DFT results

With HISS, we obtain for the Zr_Hf defect (site 2 of 2) in Hf2Pt2S3Se5 (P3m1) (1 out of 8) a calculated widest gap near the Fermi level of 0.868 eV and a calculated gap between filled and empty levels of 0.868 eV.
With DD-r2SCANH, we obtain for the In_Lu defect in M'-LuTaO4 (P2/c) (1 out of 4) a calculated widest gap near the Fermi level of 6.277 eV and a calculated gap between filled and empty levels of 6.277 eV.
With hybrid DFT (HSE06), we obtain for the Li_Mg defect in MgPd3O6 (Cmmm) (1 out of 4) (remark: doubtful) a calculated widest gap near the Fermi level of 1.498 eV, a net spin moment of the cell of 0.000 μB and a largest spin moment on one atom of 0.000 μB.
With DFT (r2SCAN), we obtain for Ga2AlPSb2 (I-4m2) a calculated widest gap near the Fermi level of 0.780 eV and a calculated gap between filled and empty levels of 0.780 eV.
Calculations on Ga4PAs3 (Pm) with BLYP yield a calculated widest gap near the Fermi level of 0.776 eV and a calculated gap between filled and empty levels of 0.776 eV. In experiments on Ga4PAs3 (alloy, F-43m), the band gap is 1.72 eV (film, photoluminescence).
Calculations on the V_Zn[0] defect in Cs2SnZn2Te4 (P-1) (calculated in a cell of 27 atoms) with hybrid DFT (HSE06) yield a calculated widest gap near the Fermi level of 1.347 eV and a calculated gap between filled and empty levels of 0.000 eV.
With hybrid DFT (HSE06), we obtain for the Sn_Ge defect in kesterite Ag2ZnGeSe4 (1 out of 5) a calculated widest gap near the Fermi level of 1.201 eV and a calculated gap between filled and empty levels of 1.201 eV.
Calculations on Pt substituting for Mo in wolframite-type NiMoO4 (P2/c) (1 in 4) with hybrid DFT (HSE06) yield a calculated widest gap near the Fermi level of 0.606 eV, a calculated gap between filled and empty levels of 0.606 eV, a net spin moment of the cell of 6 μB and a largest spin moment on one atom of 1.622 μB. Measurements on undoped NiMoO4 (P2/c) find a band gap of 1.7 eV (polycrystal, 295 K, optical reflectance edge).
Calculations on the V_Cl[0] defect in matlockite-type CaHCl (calculated in a cell of 48 atoms) with DD-r2SCANH yield a calculated widest gap near the Fermi level of 3.444 eV, a calculated gap between filled and empty levels of 2.361 eV, a net spin moment of the cell of 1 μB and a largest spin moment on one atom of 0.024 μB.
With HISS, we obtain for the Ga_Si defect in a sheet of InSiTe3 (1 out of 6) a calculated widest gap near the Fermi level of 1.412 eV, a net spin moment of the cell of 1 μB and a largest spin moment on one atom of 0.124 μB.
With hybrid DFT (HSE06), we obtain for the Ni_V defect in scheelite-type YVO4 (I4_1/a) (25% Ni doping) (remark: doubtful: two programs disagree under PBEsol) a calculated widest gap near the Fermi level of 1.102 eV, a net spin moment of the cell of 5 μB and a largest spin moment on one atom of 2.141 μB. As measured, undoped YVO4 (I41/amd) has an optical gap of 4.0 eV (approximate absorption edge).
Calculations on the P_Se defect (next to 4 Zn) in MgZnSSe (Cm) (11.1% P doping) with RS-DDH yield a calculated widest gap near the Fermi level of 2.298 eV and a largest spin moment on one atom of 0.274 μB.
With hybrid DFT (HSE06), we obtain for a neutral Te vacancy in CsCrTe2 (R-3m) (28-atom cell) a calculated widest gap near the Fermi level of 0.543 eV, a calculated gap between filled and empty levels of 0.000 eV, a net spin moment of the cell of 23 μB and a largest spin moment on one atom of 3.715 μB.
Calculations on the S_Te defect in Be3ZnTe4 (P-43m) (1 out of 32) with r2SCAN0 yield a calculated widest gap near the Fermi level of 3.554 eV and a calculated gap between filled and empty levels of 3.554 eV.
Calculations on the Te_S defect (5-fold site) in Na2GeS3 (P2_1/c) (1 out of 12) with DFT (r2SCAN) yield a calculated widest gap near the Fermi level of 2.626 eV and a calculated gap between filled and empty levels of 2.626 eV.
Calculations on S substituting for Te (next to 2 Pb and 4 Sn) in PbSnSeTe (P2/m) (25% S) with B3LYP yield a calculated widest gap near the Fermi level of 0.594 eV and a calculated gap between filled and empty levels of 0.594 eV.
With OFR2, we obtain for a neutral H interstitial in Ba3Hf2MnO9 (P-3m1) (30-atom cell) (remark: doubtful) a calculated widest gap near the Fermi level of 1.245 eV.
Calculations on the V_S[0] defect (site 2 of 3) in CsGaS3 (P2_1/c) (calculated in a cell of 40 atoms) with hybrid DFT (HSE06) yield a calculated widest gap near the Fermi level of 3.681 eV and a calculated gap between filled and empty levels of 3.681 eV. Experiment gives undoped CsGaS3 (P21/c) a band gap of 2.78 eV (powder, optical absorption edge).
Calculations on a neutral S vacancy in Zn4SSe3 (Cm) (32-atom cell) with DFT (LDA) yield a calculated widest gap near the Fermi level of 1.594 eV and a calculated gap between filled and empty levels of 1.594 eV.
With DFT-PBEsol, we obtain for gurimite (Ba3V2O8) a calculated widest gap near the Fermi level of 3.768 eV and a calculated gap between filled and empty levels of 3.768 eV. As measured, it has a band gap of 3.57 eV (powder, UV-vis diffuse reflectance).
With DFT (LDA), we obtain for the Bi_P defect in Cs2Ca2PAs (P4mm) (12.5% Bi doping) a calculated widest gap near the Fermi level of 1.387 eV and a calculated gap between filled and empty levels of 1.387 eV.
With DFT (r2SCAN), we obtain for Sc3GaN4 (Pmmm) a calculated widest gap near the Fermi level of 0.796 eV and a calculated gap between filled and empty levels of 0.796 eV.
Calculations on AgC4N3 (Ima2) with HSE06+D3(BJ) yield a calculated widest gap near the Fermi level of 4.696 eV and a calculated gap between filled and empty levels of 4.696 eV.
Calculations on Cl substituting for Se in Ga2SeTe2 (Cc) (1 in 6) with DFT (LDA) yield a calculated widest gap near the Fermi level of 0.391 eV and a calculated gap between filled and empty levels of 0.000 eV. When undoped Ga2SeTe2 (defect zincblende, vacancies without long-range order, F-43m) is measured, the band gap is 1.27 eV (optical transmission and reflectance).
With hybrid DFT (HSE06), we obtain for monoclinic NiWO4 (remark: not the ground state) a calculated widest gap near the Fermi level of 3.636 eV, a calculated gap between filled and empty levels of 3.636 eV and a largest spin moment on one atom of 1.757 μB. When it is measured, the band gap is 2.97 eV (wolframite) and the ordered moment is 2.25 μB (for Ni, by neutron diffraction, on a single crystal).
Calculations on Se substituting for O in LiNbO2 (P63/mmc) (1 in 16) with hybrid DFT (HSE06) yield a calculated widest gap near the Fermi level of 2.108 eV and a calculated gap between filled and empty levels of 2.108 eV.
With hybrid DFT (HSE06), we obtain for a neutral I vacancy (site 4 of 4) in Pb2AuI7 (P-1) (30-atom cell) (remark: doubtful) a calculated widest gap near the Fermi level of 1.241 eV.
Calculations on the O_i[0] defect in AlB4N5 (I-4) (calculated in a cell of 30 atoms) with hybrid DFT (HSE06) yield a calculated widest gap near the Fermi level of 5.362 eV and a calculated gap between filled and empty levels of 5.362 eV.
With DSH, we obtain for Bi3AsS6 (Cmc2_1) a calculated widest gap near the Fermi level of 2.018 eV and a calculated gap between filled and empty levels of 2.018 eV.
Calculations on the Ag_Pb[0] defect (site 1 of 2) in LiAgPb2Cl6 (R3) (calculated in a cell of 40 atoms) with DFT (r2SCAN) yield a calculated widest gap near the Fermi level of 3.698 eV and a calculated gap between filled and empty levels of 0.000 eV.
Calculations on the B_C defect (site 1 of 4) in SnSi7C8 (C2) (1 out of 24) with hybrid DFT (HSE06) (remark: doubtful: the cell isn't fully relaxed) yield a calculated widest gap near the Fermi level of 1.620 eV and a calculated gap between filled and empty levels of 0.000 eV.
With r2SCAN+rVV10, we obtain for Ga14Se7Bi2Te12 (P1) (middle dopant pair) a calculated widest gap near the Fermi level of 1.196 eV and a calculated gap between filled and empty levels of 0.000 eV.